Simulation summary

crystal  space group  case  measured  method  remark  result
Na2InMnF8  Cmcm  -  -  PBE+U  -  net magnetization 0.33 μB per atom
moissanite-6H (carborundum)  -  initialized in the P63mc phase  formation enthalpy = -65.2 kJ/mol (6H, 298 K)  SCAN  doubtful: it includes the strain energy of another functional's geometry  formation energy from the elements -0.34 eV atom⁻¹
CdZnSSe  R3m  ε_biax = -0.5% in the (0001) plane  -  Stillinger-Weber (force field)  without LO-TO splitting  highest optical phonon frequency at Γ 428 cm^-1
GeZr3O8  C222  -  -  GGA-PBE  -  calculated lowest direct band-gap energy E_dir 3.623 eV
cadmium zinc telluride CdZn3Te4  Cm  -  -  PET-OMat-S (machine-learned potential)  -  formation energy from the elements -0.46 eV atom⁻¹
elpasolite Cs2KInF6  Fm-3m  applied [110]–[001] shear of +3%  -  GGA-PBE  -  mean nearest-neighbor separation 2.400 Å; min. Cs–1NN distance 3.292 Å; largest Cs–ligand distance in the first coordination shell 3.407 Å
CdSiAsCl  P3m1  -  -  rev-vdW-DF2  -  V/N 25.7 Å^3/atom
copper zinc lead sulfide Cu2ZnPbS4  I-4  -  -  GGA-PBEsol  -  V/N 20.2 Å^3/atom
Co-Ni-Cu compound Co3Ni4Cu3  P3m1  under biaxial strain of -3% in the (0001) plane, other dimensions fixed  -  EAM (force field)  -  strain-induced change in total energy 27.78 meV/atom; ⟨σ∥⟩ (tension positive) -14.38 GPa
sodium nitrite (NaNO2)  Imm2  [001] axis strained uniaxially by -1.6%  unstrained NaNO2 (Imm2): volume = 13.00 Å³/atom (30 K, diffraction)  MACE-MPA-0+D3(BJ) (machine-learned potential)  -  V/N 13.2 Å^3/atom
SnWO5  Pmc21  +3% biaxial strain in the (100) plane  -  GGA-PBE  -  strain-induced change in total energy 9.599 meV/atom; ⟨σ∥⟩ (tension positive) 2.879 GPa
Ru2CoNiAl4  Cmmm  -1% biaxial strain in the (001) plane  -  r2SCAN meta-GGA  -  calculated VBM–CBM gap 0.00 eV